Simulation summary

GGA-PBE predicts that Ga2PN (space group P-4m2) has an energy of mixing ΔE_mix (reference states: GaN and GaP, both in space group F4̄3m) of 230.2 meV atom⁻¹.

mBJ gives silicon carbide (SiC) (space group Imm2, #44) a theoretical width of the largest electronic gap close to E_F of 1.160 eV and a theoretical energy separation between the highest filled and lowest empty states of 1.160 eV. As measured, SiC (4H) has a band gap of 3.2 eV (approximate value).

LDA gives a sheet of FeNbSe4 (space group Cm) (5 layers) (remark: doubtful) a density of states at the Fermi energy of 0.358 states/eV per atom.

r²SCAN gives P substituting for S (site 3 of 5) in a sheet of HfSn2S5Se (6.67% P) a theoretical width of the largest electronic gap close to E_F of 0.908 eV and a theoretical energy separation between the highest filled and lowest empty states of 0.000 eV.

GGA-PBE predicts that Au substituting for Ag in Ag (space group Fm-3m) (12.5% Au) (remark: doubtful: the k-mesh, or the interpolation on it, may be too coarse) has a density of states within about 0.4 eV of the Fermi energy of 0.296 states/eV per atom.

WC gives the (001) facet of ordered Hf₀.₅Ti₀.₅O₂ (space group P2/c, #13) (5.1 Å thick) (remark: doubtful: it includes the strain energy of another functional's geometry) a surface formation energy of 1.24 J m⁻².

GGA-PBEsol predicts that the (100) facet of MgBi₂O₆ (space group P4₂/mnm, #136) (9.7 Å thick) has a theoretical band gap of 0.59 eV. Measurements on MgBi2O6 (P42/mnm) find an optical gap of 1.8 eV (at an unstated temperature, on a degenerate n-type polycrystal).

PBE+D3(BJ) predicts that an isolated sheet of ordered WS₁.₅Se₀.₅ (space group Cm, #8) (1-layer slab) has an energy of cleavage of 0.56 J m⁻².